| Crystal | Symmetry | Case | Method | Theoretical VBM–CBM gap [eV] | experiment |
|---|---|---|---|---|---|
| AlGa3P4 | P3m1 | +3.6% shear strain between [0001] and [1-100] | HSE | 2.1 | - |
| ilmenite-type magnesium metagermanate | - | -3% uniaxial deformation along [0001] | r²SCAN0 | 7.2 | unstrained MgGeO3 (Pbca): optical gap 5.68 eV (polycrystal, 295 K, diffuse reflectance) |
| spinel nickel orthogermanate | - | - | HSE | 3.8 | - |
| A15 V3Pt | Pm-3n | -0.75% uniaxial deformation along [110] | HSE | 0.0 | unstrained V3Pt (A15, Pm-3n): band gap 0 eV (a metal, no gap) |